Simulation summary

With Boltzmann equation in PET-MAD, on a structure that the potential relaxed and DFT didn't, we obtain for Na3TlGeO4 [P63] (temperature: 300) a MLIP-BTE ⟨κ_lat⟩ at 300 K of 1.85 W m⁻¹ K⁻¹, a lattice thermal conductivity (LTC) along the highest-LTC direction, MLFF-based BTE, 300 K of 2.27 W m⁻¹ K⁻¹, a lattice thermal conductivity along the least conductive direction at 300 K (BTE, machine-learned potential) of 1.64 W m⁻¹ K⁻¹, a ratio of largest to smallest principal lattice thermal conductivity at 300 K from the phonon Boltzmann equation with a machine-learnt potential of 1.38, an isotropic average of κ_l at 300 K in the absence of isotopic disorder (MLFF-based Boltzmann transport calculation) of 1.87 W m⁻¹ K⁻¹ and a mean relative phonon linewidth at 300 K (BTE, machine-learning potential) of 3.8 %.

With r2SCAN+rVV10, we obtain for LuCdCCl [P-3m1] a net magnetic moment μ of 0.0 Bohr magnetons per atom.

Calculations on ordered Ge0.5Si2.5P2 [Imm2, no. 44] with DD-r2SCANH with spin-orbit coupling yield a lowest direct band-to-band transition energy minus band gap in DD-r2SCANH of 0.00 eV.

With r2SCAN meta-GGA, we obtain for ZrLi2S3 [P-1, no. 2] an E_form of -1.7 eV atom⁻¹.

With r2SCAN meta-GGA, we obtain for Cs3NbO8 [I-42m, no. 121] an electronic part of the relative permittivity (ε_el) of 2.81, a lowest zone-center optical phonon frequency of 41 cm-1 and an ω_max(Γ) with LO–TO splitting of 908 cm-1.

With a calculation of masses (PBEsol's bands fitted to HSE06's, with spin-orbit coupling), we obtain for dithallium oxide (Tl2O) [P-3m1, no. 164] (carriers: holes) a ⟨m_h*⟩ (HSE06) of 0.19 m_e, a smallest principal hole effective mass (HSE06) of 0.19 m_e, a HSE06 hole effective mass along the heaviest direction of 0.19 m_e, a hole density-of-states effective mass (HSE06) of 1.46 m_e, an assured valence-band density of states effective mass at the HSE06 level of 1.46 m_e and a N_v*K* for holes (HSE06) of 21.8.

With r2SCAN meta-GGA, we obtain for rhombohedral double perovskite BiBa2SbO6 (remark: without LO-TO splitting) an ω_max(Γ) of 684 cm-1.

Calculations on BaLiCl3 [R-3c, no. 167] with r2SCAN meta-GGA yield a calculated band gap E_g of 5.5 eV.

Calculations on CdZr3 [P4/mmm, no. 123] with r2SCAN meta-GGA yield a volume of 23 Å³/atom.

With DFT (PBE), we obtain for Be2Fe2MnLu [Cmmm, no. 65] a calculated band gap E_g of 0.0 eV.

With r2SCAN meta-GGA, we obtain for Be2Cu2Zr [I4/mmm, no. 139] an E_form of -0.2 eV atom⁻¹.

Calculations on HfMgF6 [R-3, no. 148] with r2SCAN+rVV10 (remark: without LO-TO splitting) yield an ω_max(Γ) of 644 cm-1.

With r2SCAN meta-GGA, we obtain for Y2CaC6 [C2/m, no. 12] a density ρ of 3.73 g/cm^3, an atomization energy per atom of 6.51 eV atom⁻¹ and a DOS at E_F of 0.188 per eV per atom.

Calculations on AuVTi2 [P42/mmc, no. 131] with DFT-LDA yield a volume of 15 Å³/atom.

Calculations on sodium tetrathiovanadate (Na3VS4) [I-43m, no. 217] with r2SCAN meta-GGA yield a volume of 22 Å³/atom. When Na3VS4 (P-421c) is measured, the volume is 22.65 Å³/atom (293 K, diffraction).

With r2SCAN+rVV10, we obtain for ZnBa2O2I2 [C2/m, no. 12] an E_form of -2.2 eV atom⁻¹.

Calculations on CuLi2As [P63/mmc, no. 194] with r2SCAN+rVV10 yield a net magnetic moment μ of 0.0 Bohr magnetons per atom.

Calculations on Ru4Co2Ta3B6 [P1, no. 1] with r2SCAN meta-GGA yield a √⟨v_F²⟩ of 1.29 10⁵ m/s.

With PBEsol, fully quasi-harmonic, we obtain for Zn2Ho [Imma, no. 74] a PBEsol orientation-averaged coefficient of linear thermal expansion α at 300 K in the full quasiharmonic approximation of 16.4 ×10⁻⁶ K⁻¹.

Calculations on Zr4TcOs3 [P4/mmm] with r2SCAN meta-GGA yield a net magnetic moment μ of 0.0 Bohr magnetons per atom.

With r2SCAN+rVV10, we obtain for CrB-type NbB [Cmcm] a volume of 11 Å³/atom. Experiment gives NbB (Cmcm) a volume of 11.39 Å³/atom (diffraction).

With HSE06 hybrid DFT, we obtain for lanthanum(III) iodide (LaI3) [Cmcm, no. 63] a calculated minimum direct energy gap of 2.94 eV.

With r2SCAN meta-GGA, we obtain for Sn2BaO3 [R-3m, no. 166] a net magnetic moment μ of 0.0 Bohr magnetons per atom.

With r2SCAN+rVV10, we obtain for Ag3TeI [Pmm2, no. 25] a density ρ of 6.58 g/cm^3, a decomposition energy (negative if stable) of 108 meV atom⁻¹ and an atomization energy per atom of 2.74 eV atom⁻¹.

With HSE06 hybrid DFT, we obtain for TaHgAgSe4 [I-4, no. 82] an E_form of -0.5 eV atom⁻¹.

With HSE06 hybrid DFT, we obtain for Tl2InBr2Cl [P-3m1] a calculated band gap E_g of 2.0 eV.

Calculations on Cu4SrSe4 [P-3m1, no. 164] with r2SCAN meta-GGA yield a density ρ of 6.05 g/cm^3, an atomization energy per atom of 3.60 eV atom⁻¹ and a DOS at E_F of 0.121 per eV per atom.

With r2SCAN+rVV10, we obtain for Au2BaGeSe4 [I222, no. 23] a density ρ of 6.94 g/cm^3, a decomposition energy (negative if stable) of 13 meV atom⁻¹ and an atomization energy per atom of 3.86 eV atom⁻¹.

Calculations on Bi2KO2F3 [I4/mmm, no. 139] with r2SCAN meta-GGA yield a density ρ of 7.09 g/cm^3 and an atomization energy per atom of 3.88 eV atom⁻¹.

With linear response in r2SCAN, we obtain for BeCaSi [P-6m2, no. 187] an electron-phonon coupling constant λ of 0.39.

With r2SCAN meta-GGA, we obtain for CsB6 [Pm-3m, no. 221] a net magnetic moment μ of 0.0 Bohr magnetons per atom.

Calculations on Ca8As [P-3m1] with r2SCAN meta-GGA yield a density ρ of 1.73 g/cm^3 and an atomization energy per atom of 2.47 eV atom⁻¹.